Simulation summary

1. CuGaCl4 (space group No. 65): PBE+D3(BJ) mean atomic volume 20.8 A^3/atom; vs experiment: CuGaCl4 (P-42c): volume 24.90 Å³/atom (288 K, diffraction)